First-principles data

InGa2Al2As5 [R3m]
functional: PET-OMat-S (machine-learned potential)
softest optical mode frequency at q = 0 (negative if unstable): 37.49 cm-1

ZrTiSe₂Te₂ [Pm]
functional: PBE+D3(BJ)
V/N: 24.7 Å^3/atom

indium aluminum phosphide In₃AlP₄ [Amm2]
functional: HSE03
calculated bandgap: 1.55 eV
lab value: In3AlP4 (alloy, P63mc): band gap 2.05 eV (nanostructure, 300 K, cathodoluminescence)

tantalum niobium carbide TaNbC₂ [P6̄m2], (112̄0) facet, t_film = 4.5 Å
functional: r2SCAN meta-GGA
electronic density of states near the Fermi level (within about 0.2 eV): 0.542 states/eV per atom

CdZn₅STe₅ [P3m1], Cd-site Cu, on 1 of 4 sublattice sites
functional: r2SCAN meta-GGA
remark: doubtful: the moment doesn't fit the electron count, so bands are partly filled on this k-mesh
calculated largest E_g near the Fermi energy: 0.528 eV
calculated energy of the lowest unoccupied state relative to the highest occupied state: 0.000 eV

TiNi3-type ThPd₃, neutral H interstitial, 32-atom supercell
functional: r2SCAN+SOC
electronic density of states near the Fermi level (within about 0.4 eV): 0.209 states/eV per atom

BaSrF₂I₂ [P2₁/m]
functional: GGA-PBEsol
remark: without LO-TO splitting
highest Γ-point phonon frequency: 347 cm-1

Mg₂GeHfO₆ [R3], Hf-site Ga, on 1 of 4 sublattice sites
functional: r2SCAN+D3(BJ)-ATM
cell spin magnetic moment: 1 Bohr magnetons
largest on-site spin moment: 0.103 Bohr magnetons

rubidium oxide RbO [Immm], (100) facet, t_film = 4.2 Å
functional: TPSS
calculated lowest direct bandgap: 1.037 eV

LiAgTaNbO6 [R3]
functional: GGA-PBEsol
V/N: 11.5 Å^3/atom

diiron phosphide [P4/nmm], Fe-site Mn (13-fold site), Mn doping level: 12.5%
functional: GGA-PBE
electronic density of states near the Fermi level (within about 0.4 eV): 0.965 states/eV per atom
degree of spin polarisation around E_F: -54.04 %
cell spin magnetic moment: 12.17 Bohr magnetons
largest on-site spin moment: 2.434 Bohr magnetons

Ru₂GeSi(100) surface [P2₁], t_film = 9.6 Å
functional: GGA-PBE
E_surf: 1.77 J m⁻²

wurtzite indium antimonide(112̄0) surface, t_film = 4.6 Å
functional: GGA-PBE
electron affinity (EA): 3.56 eV
lab value: InSb (F-43m): electron affinity 4.4 eV

GaAl₃B₂N₆ [Cm]
functional: PET-OMAD-S (machine-learned potential)
heat of formation: -0.95 eV per atom

FeSi-type ZrSb
functional: PET-MAD-S 1.6 (machine-learned potential)
V/N: 23.0 Å^3/atom

Fe-Co compound Fe₂Co₃ [C2/m], (001) facet, t_film = 4.0 Å
functional: GGA-PBEsol
E_vac − E_F: 4.41 eV

sodium germanate [Cmc2₁]
functional: GGA-PBEsol
unit-cell edge length a: 10.88 Å
length of lattice vector b: 6.262 Å
length of lattice vector c: 4.911 Å
lab value: a = 10.845, b = 6.224, c = 4.918 Å (diffraction, on the paper's own axes)

monoclinic KO3Cl [P21/m], (010) surface, 8.4 Å film
functional: r2SCAN meta-GGA
ionization energy: 6.93 eV

scandium indium oxide ScInO₃ [R3c]
functional: MACE-MPA-0+D3(BJ) (machine-learned potential)
bulk modulus K: 170 GPa

layered lithium cobalt oxide [R3̄m]
functional: revPBE
V/N: 8.5 Å^3/atom
lab value: volume 8.04 Å³/atom (298 K, diffraction)

Sr3P4 [Cc], Ge substituting for P (8-fold site), 1 in 16
functional: GGA-PBEsol
remark: doubtful
cell spin magnetic moment: 0.926 Bohr magnetons

potassium fluoride(001) surface [Fm3̄m], t_film = 13.5 Å
functional: GGA-PBE
ionization energy: 5.96 eV
lab value: KF (Fm-3m): ionisation energy 10.44 eV (photoelectric threshold)

L21 NbRu₂Al(110) surface, t_film = 4.4 Å
functional: GGA-PBEsol
electronic density of states near the Fermi level (within about 0.2 eV): 0.845 states/eV per atom

TiAu4 [C2/m], Mo substituting for Ti, 1 in 6
functional: GGA-PBEsol
electronic density of states near the Fermi level (within about 0.4 eV): 0.598 states/eV per atom
degree of spin polarisation around E_F: 19.92 %
cell spin magnetic moment: 2.453 Bohr magnetons
largest on-site spin moment: 1.527 Bohr magnetons